DFT results

HISS run on tetragonal AlSnIr2Fe2Ti2 [P-4m2], [110] axis strained uniaxially by -1% finished: electronic density of states near the Fermi level (within about 0.2 eV) = 0.103 states/eV per atom, spin polarisation near the Fermi level = 98.96 %
DFT (PBEsol) run on BaCa2Zn11 [Immm], +1.12% shear strain between [001] and [100] finished: electronic density of states near the Fermi level (within about 0.4 eV) = 0.358 states/eV per atom, ΔE vs. the undeformed cell = 0.171 meV atom⁻¹, stress in shear = 0.259 GPa
vdW-DF-cx run on cubic AlPtCoTa [F-43m] finished: electronic density of states near the Fermi level (within about 0.2 eV) = 0.897 states/eV per atom, average Fermi velocity = 2.615 10⁵ m/s, spin polarisation near the Fermi level = -43.28 %, maximum site-projected spin moment = 1.012 μB
SevenNet-0 (machine-learned potential) run on orthorhombic SnAgNi2 [Amm2] (remark: doubtful: it relaxed to a cell whose proportions differ from the given one's by over 8%) finished: min. optical phonon freq. at Γ (imag. as negative) = 33.14 cm-1
WC run on rhombohedral Li4NCl [R-3m], under biaxial strain of +3% in the (10-10) plane finished: ΔE vs. the undeformed cell = 5.784 meV atom⁻¹, mean in-plane stress (negative in compression) = 2.481 GPa
HSE06+BSE run on CsTlSnF6 [P312] finished: lowest direct exciton binding energy = 2.121 eV, excitation energy of the lowest-lying bright excitonic state = 4.034 eV, n_BSE(589 nm) = 1.643
HSE06 hybrid DFT run on B19 IrW, sheared by +2.25% between the [001] and [100] axes finished: electronic density of states near the Fermi level (within about 0.2 eV) = 0.486 states/eV per atom, average Fermi velocity = 6.443 10⁵ m/s
DFT (PBEsol) run on tetragonal IrCo3Fe2Ti6 [I4mm], under biaxial strain of -4.5% in the (110) plane finished: unit cell dimension a = 4.222 Å, unit-cell parameter c = 17.04 Å, mass density = 8.443 g/cm^3, nearest-neighbor distance averaged over all atoms = 2.526 Å, distance from iridium to the closest atom in its first coordination shell = 2.572 Å, maximum first-shell Ir–neighbour separation r_max = 2.587 Å
r2SCAN meta-GGA run on YGaCl6 [Fm-3m] finished: effective mass of electrons = 0.46 m₀
DFT (PBEsol) run on C3NH5I, sheet, on the lattice of C3NH5Br (remark: without LO-TO splitting) finished: highest optical phonon frequency at Γ = 3109 cm-1
SG4 run on cubic AgLa2Si [Fm-3m] (remark: without LO-TO splitting) finished: highest optical phonon frequency at Γ = 193 cm-1
HSE06 hybrid DFT run on MnS6F2 [C2/m], -2.4% biaxial strain in the (010) plane finished: net magnetic moment μ = 0.56 μB/atom
DFT (PBEsol) run on orthorhombic In2AsPS6 [Pmmm] (remark: doubtful) finished: effective mass of electrons = 0.66 m₀
DFT (PBEsol) run on cubic BaSiH6 [Fm-3m] finished: bulk elastic modulus = 26 GPa
r2SCAN meta-GGA run on C49 ZrSi2, under biaxial strain of -1% in the (010) plane finished: unit cell dimension a = 3.651 Å, lattice constant b = 14.99 Å, unit-cell parameter c = 3.628 Å, mass density = 4.931 g/cm^3, nearest-neighbor distance averaged over all atoms = 2.551 Å, distance from silicon to the closest atom in its first coordination shell = 2.374 Å; vs lab value: ZrSi2 (Cmcm): a = 3.72, b = 14.76, c = 3.67 Å (diffraction, on the paper's own axes); unstrained ZrSi2 (orthorhombic, Cmcm): density 4860 kg/m³
HSE06+D3(BJ) run on monoclinic PtMo2S6 [C2/m], under 6 GPa finished: atomic volume = 16.4 Å3/atom
rev-vdW-DF2 run on tetragonal CTe2 [P4_2/mnm] finished: mh* (harmonic average over directions) = 0.480 m₀
BLYP run on monoclinic NbTiSr2O6 [C2/m] finished: formation enthalpy = -3.35 eV atom⁻¹
PET-OMat-S (machine-learned potential) run on Cs2CaZn2Te4 [C2/m] finished: formation enthalpy = -0.98 eV atom⁻¹
r2SCAN meta-GGA run on Mn2CuGa [F-43m] finished: net magnetic moment μ = 0.06 μB/atom
rMS-RPBEl run on rhombohedral Ag2CuSn3 [R-3c] finished: computed VBM–CBM gap = 0.00 eV
SevenNet-0 (machine-learned potential) run on Cu4CoAl5 [P4/mmm] (remark: doubtful: it relaxed to a cell whose proportions differ from the given one's by over 8%) finished: polycrystalline shear modulus in the Voigt-Reuss-Hill approximation = 28.71 GPa, isotropic Young's modulus in the Voigt–Reuss–Hill (VRH) scheme = 79.98 GPa, stiffness matrix element C11 = 164.9 GPa, stiffness matrix element C12 = 114.8 GPa, stiffness matrix element C13 = 111.5 GPa, stiffness matrix element C33 = 129.7 GPa
optB88-vdW run on Sc2PSb [P63/mmc] finished: atomic volume = 21.9 Å3/atom
r2SCAN meta-GGA run on orthorhombic AuAgPd2W2 [Imma] finished: formation enthalpy = -0.02 eV atom⁻¹